crystal; space group; system; method; computed VBM–CBM gap [eV]; experiment
TaZrPb2O6; P4/mmm, No. 123; -; DFT (PBEsol); 0.00; -
CuPt-ordered In0.5Ga0.5P; R3m, No. 160; -; HSE06 hybrid DFT; 1.34; band gap 1.8 eV (spontaneously ordered sample, approximate value)
YNbO4 (yttrium orthoniobate); P21/c, No. 14; -; r2SCAN meta-GGA; 2.58; YNbO4 (C2/c): band gap 4.1 eV (powder, absorption edge and luminescence excitation)
Ti2SnPbO6; P4/mmm, No. 123; -; DFT (PBEsol); 1.20; -
AlGa3As3P; Amm2, No. 38; -; DFT (PBEsol); 0.87; -
MgZn2S2Se; P3m1; -3% biaxial strain in the (0001) plane; HSE06@PBE; 2.59; -
PbSiGe2; P3m1, No. 156; under biaxial strain of +0.8% in the (0001) plane; r2SCAN meta-GGA; 0.00; -
4H-ZnS; P63mc; -1.6% biaxial strain in the (0001) plane; DFT (PBE); 2.27; unstrained ZnS (4H, P63mc): band gap 3.85 eV